{"formula": "TaSiC₂", "sg": "P3m1", "case": "As_{C} (next to 1 Si and 3 Ta), 1 in 16", "xc": "optB88-vdW", "remark": "doubtful: it includes the strain energy of another functional's geometry", "substitution energy [eV]": 2.45}
{"formula": "In₄Cu", "sg": "Ccce", "case": "(110) facet, 5.5 Å film", "xc": "DFT (LDA)", "remark": "doubtful: it includes the strain energy of another functional's geometry", "surface formation energy [J/m2]": 0.62}
{"formula": "BN", "sg": "P-6m2", "case": "sheet, 4 layers", "experimental value": "BN (hexagonal (layered), P63/mmc): smallest direct gap 6.42 eV (film, 300 K, photocurrent excitation spectroscopy)", "xc": "HSE06@PBE", "calculated Eg^dir [eV]": 5.838}
{"formula": "thortveitite (Sc₂Si₂O₇)", "case": "(110) facet, 10.2 Å film", "xc": "DFT-PBE", "calculated Eg^dir [eV]": 4.296}
{"formula": "Pd₂PbAs₂", "sg": "P4/nmm", "case": "(100) facet, 6.6 Å film", "xc": "DFT-PBE", "surface formation energy [J/m2]": 0.54}
{"formula": "LuLaTe6", "sg": "Amm2", "case": "sheet, 2 layers", "xc": "PBE+D3(BJ)", "remark": "doubtful", "electronic density of states near the Fermi level (within about 0.2 eV) [states/eV per atom]": 0.255}
{"formula": "K2SbNbO6", "sg": "Pmm2", "case": "neutral K vacancy, 40-atom cell", "xc": "DFT-PBEsol", "remark": "doubtful", "net magnetic moment of the simulation cell (spin only) [μ_B]": 0.337, "maximum local spin moment [μ_B]": 0.037}
{"formula": "rocksalt LuS", "experimental value": "volume 18.82 Å³/atom (diffraction)", "xc": "PET-OMAD-S (machine-learned potential)", "volume per atom [Å3/atom]": 18.8}
{"formula": "In₄ZnCdO₈", "sg": "F4̄3m", "xc": "PBE0@PBE", "calculated largest energy gap near the Fermi level [eV]": 3.370, "calculated E_gap (HOMO-LUMO) [eV]": 3.370}
{"formula": "AlCl3", "case": "sheet, under +1% of biaxial strain in its plane", "xc": "DFT (LDA)", "conduction band minimum below the vacuum level [eV]": 2.22}
{"formula": "InTe-II", "case": "(001) facet, 9.4 Å film", "xc": "DFT-PBE", "mean NN distance [Å]": 3.116, "distance between the top and bottom atomic planes of the slab [Å]": 6.652, "minimum atomic pair distance r_min [Å]": 3.089}
{"formula": "wurtzite CdSe", "sg": "P6₃mc", "case": "(101̄0) facet, 7.4 Å film", "xc": "DFT-PBEsol", "mean NN distance [Å]": 2.572, "distance between the top and bottom atomic planes of the slab [Å]": 5.546, "minimum atomic pair distance r_min [Å]": 2.532}
{"formula": "AgCuZn3", "sg": "P3m1", "xc": "PET-OMAD-S (machine-learned potential)", "minimum optical phonon frequency ω_min at the Γ point (imaginary modes negative) [cm-1]": 52.22}
{"formula": "B₂PN", "sg": "Cm", "xc": "DFT (r2SCAN)", "remark": "doubtful: it includes the strain energy of another functional's geometry", "E_form [eV per atom]": -0.45}
{"formula": "trigonal Cs₃Sb₂Br₉", "experimental value": "optical gap 2.31 eV (layered vacancy-ordered perovskite, powder, UV-vis reflectance)", "xc": "DFT-PBE", "calculated largest energy gap near the Fermi level [eV]": 1.995, "calculated E_gap (HOMO-LUMO) [eV]": 1.995}
{"formula": "KPd2O3", "sg": "R-3m", "case": "neutral Pd vacancy (6-fold site), 24-atom cell", "xc": "DFT (LDA)", "remark": "doubtful: the moment doesn't fit the electron count, so bands are partly filled on this k-mesh", "net magnetic moment of the simulation cell (spin only) [μ_B]": 1.28, "maximum local spin moment [μ_B]": 0.190}
{"formula": "Ba2HfO4", "sg": "I4/mmm", "case": "(001) surface, 6.8 Å film", "xc": "HSE06@PBE", "conduction band minimum below the vacuum level [eV]": 0.94}
{"formula": "rutile GeO₂", "case": "(101) facet, 7.3 Å film", "experimental value": "bulk GeO2 (rutile, P42/mnm): band gap 4.68 eV", "xc": "DFT-PBE", "calculated Eg^dir [eV]": 2.189}
{"formula": "Ga2AlAs3", "sg": "P-4m2", "case": "neutral As vacancy (site 3 of 3), 24-atom cell", "xc": "DFT-PBEsol", "mean radial displacement of the defect's first coordination shell (positive outward) [Å]": -0.169, "maximum displacement of a host atom from its unrelaxed position [Å]": 1.009}
{"formula": "HfNbCN", "sg": "R3m", "case": "neutral O interstitial, 28-atom cell", "xc": "SCAN", "electronic density of states near the Fermi level (within about 0.4 eV) [states/eV per atom]": 0.286}
{"formula": "MgZn2O3", "sg": "Cmc21", "case": "(110) surface, 9.7 Å film", "xc": "DFT-PBE", "surface formation energy [J/m2]": 1.04}
{"formula": "Fe3CoPdNi", "sg": "Amm2", "xc": "MACE-MPA-0 (machine-learned potential)", "remark": "without LO-TO splitting", "top zone-centre optical mode [cm-1]": 221}
{"formula": "Al₂Cu₃Ru₃", "sg": "R3̄m", "case": "Ru_{Cu}⁰ (next to 2 Cu and 6 Ru), 32-atom cell", "xc": "DFT (LDA)", "electronic density of states near the Fermi level (within about 0.4 eV) [states/eV per atom]": 0.708}
{"formula": "AlSc₂N₃", "sg": "Immm", "case": "Ti_{Sc}, 1 in 10", "xc": "DFT-PBEsol", "lattice constant a [Å]": 3.044, "b-axis length [Å]": 4.391, "lattice parameter c [Å]": 9.120, "mean dopant-site bond length (CN = 6) [Å]": 2.125, "relative change in mean atomic volume [%]": -1.578}